Simulation summary

## Ca2CoSi2O7 (P-421m), spins ferromagnetic
DFT (PBE) results
volume: 13 Å³/atom
experimental value: Ca2CoSi2O7 (P-421m): volume = 12.87 Å³/atom (diffraction)

## GaBP2 (R3m), +1.6% biaxial strain in the (0001) plane
HSE06@PBE results
computed smallest direct gap: 1.822 eV

## PtSn4 (#68)
DFT (PBEsol) results
longest distance from Sn to its first shell of neighbours: 3.022 Å

## Sr2SbNbO6 (#38)
DFT (PBE) results
remark: doubtful: it includes the strain energy of another functional's geometry
energy of formation: -2.4 eV/atom

## ZnSiN2 (#156)
DFT (PBEsol) results
remark: doubtful
energy of formation: -0.6 eV/atom

## Sn2Pb3Si3 (Pm), -0.8% biaxial strain in the (001) plane
DFT (PBE) results
lattice constant a: 7.569 Å
lattice constant b: 3.944 Å
lattice constant c: 8.464 Å
density: 6.199 g/cm³
mean distance to the nearest neighbour: 2.593 Å
shortest distance from Si to its first shell of neighbours: 2.359 Å

## Co2CTe (#31)
PET-OMat-S (machine-learned potential) results
lowest optical phonon at the zone centre (negative if imaginary): 97.10 cm⁻¹

## InTe (#12), (001) in-plane biaxial strain of +0.75%
PBE+D3(BJ) results
volume: 31 Å³/atom
experimental value: unstrained InTe (Fm-3m): volume = 29.22 Å³/atom (diffraction)

## BaPbHf2O6 (#8)
DFT (PBEsol) results
remark: doubtful: it relaxed to a cell whose proportions differ from the given one's by over 8%
volume: 14 Å³/atom

## ordered AlSe0.5S0.5 (#160)
PBE+D3(BJ) results
energy of formation: -0.8 eV/atom

## InGaAl2N4 (#8)
DFT (PBEsol) results
energy of formation: -0.8 eV/atom

## InGaAl4N6 (Cm), -2% biaxial strain in the (010) plane
DFT (PBE) results
mean electron mass: 0.26 m_e

## Pt3Zn3Ge2 (#6)
DFT (PBEsol) results
computed band gap: 0.0 eV

## LiHgSnSb2 (#115)
PET-OMat-S (machine-learned potential) results
elastic constant C11: 24.48 GPa
elastic constant C12: 49.34 GPa
elastic constant C13: 23.68 GPa
elastic constant C33: 27.54 GPa
elastic constant C44: 7.38 GPa

## GeCr2SiS6 (#146)
DFT-LDA results
remark: not the ground state
energy of formation: -0.7 eV/atom

## Pt3Cd4 (C2/m)
DFT (PBE) results
energy of formation: -0.2 eV/atom

## ordered Hf0.5Ti0.5O2 (#119), (001) in-plane biaxial strain of -1.2%
DFT (PBEsol) results
lattice constant a: 3.831 Å
lattice constant c: 10.20 Å
density: 6.442 g/cm³
mean distance to the nearest neighbour: 1.971 Å
shortest distance from Hf to its first shell of neighbours: 1.999 Å
longest distance from Hf to its first shell of neighbours: 2.148 Å
experimental value: unstrained Hf0.5Ti0.5O2 (Pbcn): density = 7.21 g/cm³

## Ni2Al5 (I4/mmm), +2.4% uniaxial strain along [110]
DFT (PBEsol) results
volume: 14 Å³/atom

## K2Sr8Si3S5 (#42), under 0.5 GPa pressure
PBE+SOC results
remark: doubtful: the average over energy may be far from the value at the Fermi level itself, and can even change the other way
density of states within about 0.4 eV of the Fermi level: 0.470 states/eV per atom

## CdTi4P4S (#139), under 16 GPa pressure
TPSS results
density of states within about 0.2 eV of the Fermi level: 0.546 states/eV per atom

## Au5Al (#155)
DFT (PBEsol) results
volume: 17 Å³/atom

## Ta3AlC4 (#65)
DFT (PBEsol) results
volume: 11 Å³/atom

## ordered Ge0.25Si0.75O2 (#5)
GW (G0W0@PBE) results
computed band gap: 8.2 eV

## ordered Sc0.5Ga0.5N (#123), +1% biaxial strain parallel to (100), zero out-of-plane strain
DFT (PBE) results
mean distance to the nearest neighbour: 2.214 Å
shortest distance from N to its first shell of neighbours: 2.214 Å
longest distance from N to its first shell of neighbours: 2.244 Å